First-principles data

| formula | symmetry | functional | remark | result | measured |
|---|---|---|---|---|---|
| monoclinic Gd₂O₂(SO₄) | C2/c | DFT (r2SCAN) | - | largest atomic moment 6.86 μB; magnetisation 0.00 T; lead of parallel spins over the best other order -5 meV per magnetic atom | - |
| trigonal GdCu₁₈In₉Ga₈O₃₆ | P3̄m1 | r2SCANh | the magnetic order is undecided | largest atomic moment 6.87 μB; magnetisation 0.09 T | - |
| triclinic SnMoAs₂₂Te₁₂Se₂₄ | P1 | r2SCAN+rVV10 | the magnetic order is undecided | largest atomic moment 1.79 μB; magnetisation 0.02 T; lead of parallel spins over the best other order 0.0 meV per magnetic atom | - |
| trigonal Mn₂Cr₅SbO₁₂ | P3̄m1 | DFT (r2SCAN) | - | largest atomic moment 3.92 μB; magnetisation 0.00 T; lead of parallel spins over the best other order -42 meV per magnetic atom | - |
| monoclinic CuV₂O₆ | C2/c | r2SCAN+U | - | largest atomic moment 0.67 μB; magnetisation 0.00 T; lead of parallel spins over the best other order -1 meV per magnetic atom | CuV2O6 (triclinic, P-1): ordered moment = 0.7 μB (for Cu, 0 K, powder neutron diffraction with NMR extrapolation) |
| Ti6PdZn | F4132 | r2SCAN+rVV10 | the magnetic order is undecided | largest atomic moment 0.27 μB; magnetisation 0.00 T; size of the spin polarisation at Fermi level 0.00 %; lead of parallel spins over the best other order -2 meV per magnetic atom | - |
| rhombohedral Rb₄BP₂ | R3̄m | r2SCAN+rVV10 | the magnetic order is undecided | largest atomic moment 0.04 μB; magnetisation 0.04 T; size of the spin polarisation at Fermi level 44 % | - |
| Cu3O4 | C2/m | DFT (r2SCAN) | the magnetic order is undecided | largest atomic moment 0.25 μB; magnetisation 0.16 T; size of the spin polarisation at Fermi level 55 %; lead of parallel spins over the best other order 0.0 meV per magnetic atom | - |
| orthorhombic Mn₄Rh₃Pd₂Hg₃ | Pmmm | DFT (r2SCAN) | - | largest atomic moment 4.01 μB; magnetisation 0.00 T; size of the spin polarisation at Fermi level 0.00 %; lead of parallel spins over the best other order -11 meV per magnetic atom | - |
| rhombohedral GdAlO₃ | R3̄c | DFT (r2SCAN) | - | largest atomic moment 6.87 μB; magnetisation 0.00 T; lead of parallel spins over the best other order -2 meV per magnetic atom | GdAlO3 (Pnma): ordered moment = 6.1 μB (for Gd, below 0.83 of the Néel temperature, neutron diffraction) |
| monoclinic NbWO₅ | P2/m | r2SCAN+U | - | largest atomic moment 0.55 μB; magnetisation 0.00 T; size of the spin polarisation at Fermi level 0.00 %; lead of parallel spins over the best other order -6 meV per magnetic atom | - |
| Mn2Rh3Sb | P-3m1 | DFT (r2SCAN) | - | largest atomic moment 4.05 μB; magnetisation 1.30 T; size of the spin polarisation at Fermi level 92 %; lead of parallel spins over the best other order 69 meV per magnetic atom | - |
| cubic Mn₃VN₄ | Pm3̄m | DFT (r2SCAN) | - | largest atomic moment 3.30 μB; magnetisation 0.31 T; size of the spin polarisation at Fermi level 46 %; lead of parallel spins over the best other order -102 meV per magnetic atom | - |
| triclinic Ba₄Fe₄MoO₄(SO₄)₇ | P1 | r2SCAN+U | the magnetic order is undecided | largest atomic moment 3.50 μB; magnetisation 0.00 T; lead of parallel spins over the best other order -0.8 meV per magnetic atom | - |